{"formula": "MgPt6Ga", "sg": "P4/mmm", "xc": "r2SCAN meta-GGA", "volume [Å³/atom]": 15.0}
{"formula": "Zn3CdSTe3", "sg": "Cm", "xc": "PBEsol+D3", "volume [Å³/atom]": 26.7}
{"formula": "Ba4Y3LuO10", "sg": "Cm", "case": "-1% biaxial strain parallel to (010)", "xc": "DFT (PBEsol)", "volume [Å³/atom]": 17.8}
{"formula": "Pb2Sn2HgS5", "sg": "Cm", "case": "+1.5% biaxial strain parallel to (010)", "xc": "r2SCAN+rVV10", "volume [Å³/atom]": 25.7}
{"formula": "BaAlIn3", "sg": "I4mm", "xc": "HSEsol", "volume [Å³/atom]": 27.4}
{"formula": "A15 Ti3Ir", "sg": "Pm-3n", "xc": "HSE12s", "volume [Å³/atom]": 15.4, "measured": "volume 15.64 Å³/atom (diffraction)"}
{"formula": "SrC6", "sg": "R-3m", "xc": "r2SCAN+SOC", "volume [Å³/atom]": 11.4}
{"formula": "VW2B2", "sg": "P4/mbm", "xc": "SCAN", "volume [Å³/atom]": 10.7}
{"formula": "AuAl", "sg": "P4/nmm", "xc": "HSEsol", "volume [Å³/atom]": 16.2}
{"formula": "SrCr2C2", "sg": "I4/mmm", "case": "+1% biaxial strain in the (001) plane", "xc": "HSE06 hybrid DFT", "volume [Å³/atom]": 15.0}
{"formula": "GaAlN2", "sg": "I-42d", "case": "+1.6% biaxial strain parallel to (100)", "xc": "MS-B86bl", "volume [Å³/atom]": 11.2}
{"formula": "TaAlN", "sg": "P4/nmm", "xc": "TPSS", "volume [Å³/atom]": 13.1}